Simulation summary

wurtzite CdSe | r2SCAN+rVV10 | formation energy -0.73 eV per atom; vs expt.: formation enthalpy -147.1 kJ/mol, or -0.7623 eV/atom (α, 298.15 K, third-law evaluation, Knudsen effusion vapour pressure)
Li2Mo2N4Zn [P6_3mc] | HSE06 | computed band gap 1.13 eV
NaTaNbSe4 [P3m1] | optB86b-vdW | volume 21.8 Å³ per atom
AcGaO [P21/m] | r²SCAN | density 7.32 g/cm³ | energy above competing phases 45 meV/atom | cohesive energy 5.31 eV/atom | states at Fermi level 0.23 per eV per atom
CoN3Th2 [Immm] | r²SCAN | density 11.10 g/cm³ | energy above competing phases -1 meV/atom | cohesive energy 6.60 eV/atom | states at Fermi level 0.20 per eV per atom
Zr(SCN)2Cl2 [P-1] | r2SCAN+D4 | density 2.34 g/cm³ | energy above competing phases 224 meV/atom
HLiPt3Zn2 [P4/mmm] | GGA-PBEsol | phonon-limited resistivity at 300 K along the best direction 3.12 μΩ cm | ratio of the highest to the lowest resistivity by direction 1.53 | phonon-limited resistivity at 77 K by Ziman's formula 0.71 μΩ cm | rise of the phonon-limited resistivity with temperature at 300 K 0.40 % per K | Drude lifetime of the electrons at 300 K 24.5 fs | plasma energy in PBEsol 7.01 eV
MgO8P2Si [C2/m] | r²SCAN | formation energy -2.63 eV per atom
Ag2Ca [P6_3/mmc] | r²SCAN | formation energy -0.26 eV per atom; vs expt.: Ag2Ca (Imma): formation enthalpy -72 kJ/mol (by solution calorimetry)
O6PbV2 [P-31m] | r2SCAN, averaged at 300 K | mean hole mass 0.63 mₑ
In3Li2Mg [Pmma] | r²SCAN | formation energy -0.28 eV per atom
HgPbPd [F-43m] | r²SCAN | formation energy -0.17 eV per atom
Lu2O2Te [P-3m1] | r²SCAN | computed least direct gap 0.79 eV
HO3Pa2 [P-4m2] | r²SCAN | largest atomic moment 0.86 μB | magnetisation 0.43 T | size of the spin polarisation at Fermi level 65 % | lead of parallel spins over the best other order 27.6 meV per magnetic atom
AgGaSiSe4 [P2221] | r²SCAN | formation energy -0.53 eV per atom
CsI3Sc [P6_3/mmc] | r2SCAN+rVV10, from the Fermi surface | mean plasma frequency 1.77 eV
MnNaSb [Cmcm] | r2SCAN+rVV10 | formation energy -0.43 eV per atom
TiSe3 [P21/m] | r2SCAN+D4 | formation energy -0.97 eV per atom
Na2HgSe2 [Ibam] | r2SCAN+rVV10 | formation energy -0.84 eV per atom
CHf4N2S2 [R-3m] | r²SCAN | volume 14.6 Å³ per atom
BrCs3Ge2Pd2 [Cmcm] | r2SCAN+rVV10 | volume 36.4 Å³ per atom
NbI2Cl3 [P-1] | r2SCAN+rVV10 | magnetic moment 0.00 μB per atom
KRbSe2 [P-62m], gap: HSE06, wavelength: 480, thickness: 500 | r2SCAN+rVV10 with independent particles and HSE06's gap, where absorption reaches 1 per μm (remark: by direct transitions alone, 2.15 eV above the indirect gap) | photon energy at which absorption reaches 1 per μm 4.00 eV
LiF [R3m] | r²SCAN (remark: without LO-TO splitting) | highest zone-center phonon 660 cm⁻¹; vs expt.: LiF (Fm-3m): highest zone-centre phonon 305.2 cm⁻¹
MgPdSr [Pnma] | r2SCAN, from the optical spectrum | plasma energy of the free electrons 3.98 eV
Cl4GaI [C2/c] | HSE06 | computed band gap 3.16 eV
NSbSm2 [P4/nmm] | r²SCAN (remark: 4f moments left out) | magnetic moment 0.00 μB per atom
AsCrNa2 [Cmcm] | r2SCAN+rVV10 | electron effective mass 0.43 electron masses
Y3IrI3 [P63/mcm] | r2SCAN+rVV10 | computed band gap 0.00 eV
CsVWO6 [C2] | r²SCAN | magnetic moment 0.00 μB per atom
I3NbO [C2] | an independent-particle absorption spectrum (r2SCAN, shifted to HSE06's gap) (remark: by direct transitions alone, 0.38 eV above the indirect gap) | photon energy at which absorption reaches 1 per μm 1.79 eV
CdClF [P4/nmm] | HSE06 | computed least direct gap 3.93 eV